First-principles data

Compound  Space group  Case  Method  Remark  Result  observed
Fe4IrCoSi2  P-4m2  -  DFT (PBEsol)  -  bulk modulus 249 GPa  -
Mn3ZnGe2  No. 191  -  DFT (PBEsol)  -  formation energy 0.0 eV per atom  -
CePt2Al3  P6/mmm  -  DFT (r2SCAN)  -  density of states within about 0.2 eV of the Fermi level 0.896 states/eV per atom  -
Cr2TaMoC4  Pmm2  -1.5% uniaxial strain along [010]  DFT (r2SCAN)  -  volume 10 Å³ per atom  -
MgCdZn2Te4  Amm2  -  LAK  -  hole mass (harmonic mean over directions) 0.285 m_e  -
CdSnO2  No. 31  uniaxial [010] strain of -0.75%  HSE06@PBE  -  computed band gap 1.4 eV  -
Al6Te2Se3S  P3m1  +1% biaxial strain in the (0001) plane  rev-vdW-DF2  -  volume 27 Å³ per atom  -
Ba2Ca2Hg2AsPBi2  No. 8  -  DFT (r2SCAN)  -  density 6.800 g/cm³; mean distance to the nearest neighbour 2.979 Å; lattice constant a 18.84 Å; lattice constant b 4.546 Å; lattice constant c 7.297 Å; β of the conventional cell 90.27 °  -
BaPtSi3  No. 107  -1.5% biaxial strain parallel to (001)  DFT (r2SCAN)  -  density of states within about 0.2 eV of the Fermi level 0.310 states/eV per atom; energy relative to the unstrained cell 5.228 meV/atom; mean in-plane stress, positive in tension -2.985 GPa  -
IrRhNi4Al6  No. 107  -  PET-OMat-S (machine-learned potential)  -  volume 13 Å³ per atom  -
B2 CoFe  No. 221  uniaxial [001] strain of -0.8%  hybrid DFT (HSE06)  -  net magnetic moment 2.5 μB per atom  unstrained CoFe (ordered CsCl type, Pm-3m): saturation moment per atom 2.5 μB (298 K, atomically ordered, approximate value)
Nb3Au  No. 223  +1.5% biaxial strain parallel to (111)  DFT (PBEsol)  -  volume 17 Å³ per atom  unstrained Nb3Au (Pm-3n): volume 17.66 Å³/atom (diffraction)
Mo3Au5  No. 65  -  optB88-vdW  -  density of states within about 0.2 eV of the Fermi level 0.990 states/eV per atom  -
AgCd2InS4  No. 121  -  DFT (PBEsol)  without LO-TO splitting  highest zone-center phonon frequency 305 cm⁻¹  -
InAlSbAs  No. 25  cell parameters taken from InGaSbAs  hybrid DFT (HSE06)  -  computed smallest direct gap 0.992 eV  -
RuCo2Ni  No. 8  at p = 4 GPa  DFT (r2SCAN)  -  computed band gap 0.0 eV  -